S4VW [P-6m2], biaxial ε∥ = +3%, (10-10) plane by HSEsol => maximum site-projected spin moment 0.997 Bohr magnetons
low-temperature 4H-strontium manganite, biaxial ε∥ = +3%, (001) plane by PBEsol (remark: not the ground state) => maximum site-projected spin moment 2.673 Bohr magnetons, strain energy 15.72 meV per atom, mean biaxial stress (tension positive) 7.153 GPa; vs observed: unstrained SrMnO3 (4-layer polytype, C2221): ordered moment 2.27 μB (for Mn, neutron powder diffraction)
Ge2O7PbV [Ama2] by PBE+U => maximum site-projected spin moment 1.070 Bohr magnetons
polar corundum FeGaO3 by SCAN (remark: not the ground state) => maximum site-projected spin moment 4.156 Bohr magnetons; vs observed: FeGaO3 (Pc2_1n, Pna21): ordered moment 3.9 μB (for Fe, Fe1 site)
BaCr2Fe2O7 [R32] by PBE+U => maximum site-projected spin moment 4.140 Bohr magnetons
CdMnO6Ti2 [R-3], ordered R-3 structure with 0% unlike-atom pairs by PBE (remark: not the ground state) => maximum site-projected spin moment 3.978 Bohr magnetons, relative energy vs. R3 ordering 0.133 meV per atom
MnFeP2S6, sheet by r2SCAN => maximum site-projected spin moment 4.353 Bohr magnetons
AlF7MnNa2 [Imma] by r2SCAN => maximum site-projected spin moment 4.620 Bohr magnetons